First-principles data

We ran HSE06@PBE on rhombohedral NaSbSSe (11-20) in R3m (8.1 Å film) and found that its ionization energy is 4.9 eV.

When neutral V_Pd in L10 PtPd (under -0.5% of biaxial strain in the (001) plane, 32-atom cell, Pd-rich) is calculated with PET-MAD-S 1.6 (machine-learned potential), the formation energy is 1.0 eV.

We ran DFT (LDA) on a sheet of Ga3Te2Se and found that its electron affinity is 3.7 eV.

When orthorhombic YSc2N3 in Cmcm is calculated with B3LYP, the computed band gap is 2.0 eV.

We ran SCAN on the (10-10) surface of ScGaN2 in R-3m (5.4 Å film) (remark: doubtful: the cells may differ in a second way, such as a distortion that only some of them made, so their differences needn't come from the stated change) and found that its computed band gap is 1.1 eV.

When Sc substituting for Ti (site 1 of 2) in Ti4Si3Ge in Cmmm (12.5% Sc) is calculated with DFT (LDA), the density of states within about 0.4 eV of the Fermi level is 0.611 states/eV per atom.

When triclinic BaSrCd2As4O14 in P1 is calculated with DFT (LDA), the hole mass (harmonic mean over directions) is 2.318 m_e.

We ran DFT-PBE on a sheet of HfZrS4 in C2/m (1 layer) (remark: doubtful: it includes the strain energy of another functional's geometry) and found that its formation energy is -1.6 eV per atom.

We ran HSE06@PBE on InAlN2 in P3m1 and found that its computed widest gap near the Fermi level is 1.941 eV and its computed gap between filled and empty levels is 1.941 eV. In the lab, Al0.5In0.5N (alloy, wurtzite, P63mc) shows an optical gap of 2.56 eV (film, sputtered on sapphire, degenerate n-type 10^20-10^21 cm-3, Burstein-Moss shifted).

We ran DFT (LDA) on MoSSe in P-6m2 and found that its computed widest gap near the Fermi level is 0.653 eV and its computed gap between filled and empty levels is 0.653 eV. When MoSSe (P3m1) is measured, the optical gap is 1.78 eV (film, 1 layer, 0 K, photoluminescence of the neutral exciton).

We ran DFT-r2SCAN on orthorhombic HfTa2ZrNbC5 (010) in Imm2 (6.8 Å film) and found that its work function is 3.4 eV.

When monoclinic K2Ag4S3 in C2/m is calculated with DFT-r2SCAN, the formation energy is -0.6 eV per atom.

We ran vdW-DF on an ultrathin sheet of orthorhombic Ge2SSe in Pmc21 (4 layers) (remark: doubtful) and found that its electron affinity is 3.5 eV.

We ran DFT-r2SCAN on rhombohedral Sn2Si3C2Ge3 (11-20) in R3m (7.4 Å film) and found that its density of states within about 0.2 eV of the Fermi level is 0.254 states/eV per atom.

We ran LAK on P substituting for Se (site 4 of 4) in InGa3Se4 in P3m1 (1 in 16) (remark: doubtful: the moment doesn't fit the electron count, so bands are partly filled on this k-mesh) and found that its computed widest gap near the Fermi level is 1.086 eV and its computed gap between filled and empty levels is 0.000 eV.

We ran MACE-MPA-0 (machine-learned potential) on Ir_Pt in orthorhombic Fe4PtNi3 in Cmmm (1 in 4) and found that its substitution energy is 0.4 eV.

We ran PET-OMAD-S (machine-learned potential) on hexagonal NaMo3Se3 in P63/m and found that its volume is 20 Å³ per atom.

When rhombohedral Pb3Cd2S3Te2 in R3m is calculated with PET-OMAD-S (machine-learned potential), the elastic constant C44 is 27.60 GPa, the Poisson's ratio (Hill average) is 0.339, the longitudinal speed of sound in a polycrystal is 3.286 km/s, the transverse speed of sound in a polycrystal is 1.621 km/s and the elastic Debye temperature is 182.9 K.

We ran r2SCAN+D3(BJ) on S_P (next to 4 Nb and 2 Ta) in orthorhombic TaNbP2 in Imm2 (1 in 18) and found that its computed gap between filled and empty levels is 0.000 eV.

We ran PBE0@PBE on an ultrathin sheet of monoclinic InGaSSe in Cm (2 layers) and found that its computed smallest direct gap is 2.830 eV.

When δ-AuSn (11-20) in P63/mmc (8.6 Å film) is calculated with DFT (LDA), the work function is 4.7 eV.

When P_S in rhombohedral TlBiS2 (thallium bismuth sulfide) in R-3m (under +1.5% of biaxial strain in the (0001) plane, 12.5% P) is calculated with DFT-PBE, the lattice constant a is 4.219 Å, the lattice constant c is 21.53 Å, the mean distance from the doped site to its 6 nearest neighbours is 3.007 Å and the change in volume per atom is -2.143 %.

We ran DFT-PBE on Ce substituting for La in hexagonal La2O3 in P-3m1 (1 in 12) and found that its lattice constant a is 3.930 Å, its lattice constant c is 6.179 Å, its mean distance from the doped site to its 7 nearest neighbours is 2.513 Å and its change in volume per atom is -0.411 %.

We ran DFT-PBE on Sb substituting for Ge in GeSiC2 in P-4m2 (1 in 8) and found that its substitution energy is 2.8 eV.